Computed values

We ran GGA-PBEsol on orthorhombic AlCuNi (space group Imma, No. 74) (at a pressure of 6 GPa) and found that its volume is 11.8 Å^3/atom.

When orthorhombic AgCNS is calculated with GW (G0W0 from r2SCAN), the calculated band-gap energy is 3.91 eV. As measured, AgCNS (C2/c) has a band gap of 3.4 eV (powder, nanostructure, diffuse reflectance).

We ran r²SCAN on Lu6Se5 (space group C2/m) (+0.8% biaxial strain in the (001) plane) and found that its electronic density of states near the Fermi level (within about 0.4 eV) is 0.530 states/eV per atom, its E_strain is 0.991 meV atom⁻¹ and its average in-plane stress (tensile positive) is 0.918 GPa.

We ran r²SCAN on rhombohedral Zn2Hg2S3Te (space group R3m, No. 160) ((11-20) in-plane biaxial strain of -0.5%) and found that its E_strain is 0.314 meV atom⁻¹ and its average in-plane stress (tensile positive) is -0.430 GPa.

When rhombohedral CuCoLu2O6 (space group R-3, No. 148) is calculated with PET-OMat-S (machine-learned potential), the polycrystalline shear modulus in the Voigt-Reuss-Hill approximation is 35.29 GPa, the Hill Young's modulus EH is 96.39 GPa, the elastic modulus C11 is 242.3 GPa, the elastic modulus C12 is 153.0 GPa, the elastic modulus C13 is 64.99 GPa and the elastic modulus C33 is 129.6 GPa.

When orthorhombic Mo5NbTi (space group Fmm2, No. 42) (ε_[010] = -0.5%, uniaxial) is calculated with MACE-MPA-0 (machine-learned potential), the volume is 16.2 Å^3/atom.

We ran LDA on orthorhombic Pt3Zr2 (space group Immm, No. 71) (fixed Nb2Pt3 cell) and found that its calculated band-gap energy is 0.00 eV.

When orthorhombic ZrHf2GeO8 (space group Cmmm, No. 65) is calculated with rSCAN, the calculated direct band gap is 3.002 eV.

We ran PBEsol0 on Be8CoIrAl2 (space group P-4m2) (+0.5% uniaxial strain along [100]) (remark: doubtful: the k-points may have missed a band edge, or a crossing of bands) and found that its calculated band-gap energy is 1.34 eV.

When Na2VS2F (space group C2/m) (at 8 GPa) is calculated with GGA-PBEsol, the electronic density of states near the Fermi level (within about 0.4 eV) is 0.344 states/eV per atom and the maximum atom-resolved spin moment is 0.774 Bohr magnetons.

When stannite Cu2HgGeS4 (space group I-42m) (-3% biaxial strain in the (110) plane, other dimensions held) is calculated with MACE-MPA-0+D3(BJ) (machine-learned potential), the E_strain is 19.47 meV atom⁻¹ and the average in-plane stress (tensile positive) is -5.684 GPa.

When tetragonal Pt5MnSb (space group P4/mmm, No. 123) is calculated with LDA, the electronic density of states near the Fermi level (within about 0.2 eV) is 0.452 states/eV per atom, the spin polarization near the Fermi level is 46.28 %, the polycrystalline shear modulus in the Voigt-Reuss-Hill approximation is 81.10 GPa, the Hill Young's modulus EH is 216.8 GPa, the elastic modulus C11 is 304.3 GPa and the elastic modulus C12 is 185.3 GPa.

When cubic CuTi3 (space group Pm-3m, No. 221) ((110) in-plane biaxial strain of +0.5%) is calculated with GGA-PBEsol, the electronic density of states near the Fermi level (within about 0.2 eV) is 1.671 states/eV per atom, the mean Fermi speed is 1.635 10⁵ m/s and the E_strain is 0.061 meV atom⁻¹.

When Hf3Zr3CoSb2 (space group P-62m) is calculated with HSE, the electronic density of states near the Fermi level (within about 0.2 eV) is 0.475 states/eV per atom, the polycrystalline shear modulus in the Voigt-Reuss-Hill approximation is 84.71 GPa, the Hill Young's modulus EH is 209.4 GPa, the elastic modulus C11 is 239.2 GPa, the elastic modulus C12 is 88.09 GPa and the elastic modulus C13 is 78.42 GPa.

When trigonal VMnCsF6 (space group P-31m, No. 162) is calculated with GGA-PBEsol, the volume is 18.2 Å^3/atom.

We ran r²SCAN on tetragonal Zn5Cu4 (space group I4/mmm, No. 139) ((001) in-plane biaxial strain of +2%) and found that its electronic density of states near the Fermi level (within about 0.2 eV) is 0.228 states/eV per atom and its average in-plane stress (tensile positive) is 1.299 GPa.

When trigonal Ga2NbZr3C2 (space group P3m1, No. 156) is calculated with PBEsol+DMFT, the max. long-lived d moment (PM state) is 0.077 Bohr magnetons, the maximum instantaneous local moment of a d shell is 1.696 Bohr magnetons and the quasiparticle mass enhancement is 1.031.

We ran SevenNet-0 (machine-learned potential) on tetragonal Zr2Ti2O (space group P4/mmm, No. 123) and found that its polycrystalline shear modulus in the Voigt-Reuss-Hill approximation is 52.58 GPa, its Hill Young's modulus EH is 141.6 GPa, its elastic modulus C11 is 238.0 GPa, its elastic modulus C12 is 96.43 GPa, its elastic modulus C13 is 113.1 GPa and its elastic modulus C33 is 265.8 GPa.

When tetragonal lithium aluminate (space group I-42d, No. 122) is calculated with LDA, the ΔHf is -3.10 eV/atom. In the lab, LiAlO2 (phase not stated) shows a formation enthalpy of -1189.6 kJ/mol, or -3.0823 eV/atom (298 K).

We ran HSE on CoNiInSb (space group Pmma) (-1.5% biaxial strain in the (100) plane) (remark: doubtful: the cells may be in different spin or electronic states, so their differences needn't come from the stated change) and found that its electronic density of states near the Fermi level (within about 0.2 eV) is 0.317 states/eV per atom, its spin polarization near the Fermi level is 1.38 % and its maximum atom-resolved spin moment is 1.553 Bohr magnetons.

We ran LMBJ on perovskite potassium tantalate ((110) in-plane biaxial strain of +1%) and found that its electron band mass is 0.55 m0. When unstrained KTaO3 (perovskite, Pm-3m) is measured, the electron mass is 0.8 m_e (density-of-states, Seebeck coefficient).

We ran GGA-PBEsol on trigonal Cu3Al4Co (space group P3m1, No. 156) and found that its total magnetic moment per atom is 0.07 Bohr magnetons per atom.

When wolframite-type gallium tantalate (space group P2/c, No. 13) ((010) in-plane biaxial strain of +2%) is calculated with HSE (remark: doubtful), the orientationally averaged effective hole mass (harmonic average) is 2.753 m0.

When rhombohedral HfMg2GeO6 (space group R3, No. 146) (ε_[0001] = +1.2%, uniaxial) is calculated with SCAN, the orientationally averaged effective hole mass (harmonic average) is 1.591 m0.

When tetragonal selenium dioxide (space group I4_1/amd, No. 141) is calculated with optB88-vdW, the energy relative to the P1 phase is 259.6 meV atom⁻¹.

When tetragonal yttrium titanium tantalate (space group P4_2nm, No. 102) is calculated with PET-OMat-S (machine-learned potential) (remark: without LO-TO splitting), the highest Γ-point phonon frequency is 789 1/cm.

We ran PET-OMAD-S (machine-learned potential) on orthorhombic Mg3Cd2S3Se2 (space group Imm2, No. 44) and found that its ΔHf is -1.04 eV/atom.

When orthorhombic GaZnLa (space group Imma, No. 74) is calculated with GGA-PBEsol, the K0 is 72 GPa.

When RhCu (space group Pm-3m) is calculated with PBEsol+DMFT, the max. long-lived d moment (PM state) is 0.327 Bohr magnetons, the maximum instantaneous local moment of a d shell is 1.261 Bohr magnetons and the quasiparticle mass enhancement is 1.383.

We ran HSE on orthorhombic GaScY2N4 (space group Cmmm, No. 65) (fixed Y2ScInN4 cell) and found that its calculated band-gap energy is 1.67 eV.

We ran r2SCAN0 on monoclinic AlFeLa2O6 (space group C2/m, No. 12) and found that its total magnetic moment per atom is 0.50 Bohr magnetons per atom.

When reidite (zirconium silicate) (space group I4_1/a, No. 88) (at a pressure of 16 GPa) is calculated with MS-PBEl, the volume is 9.4 Å^3/atom. When ZrSiO4 (I41/a) at ambient pressure is measured, the volume is 10.09 Å³/atom (diffraction).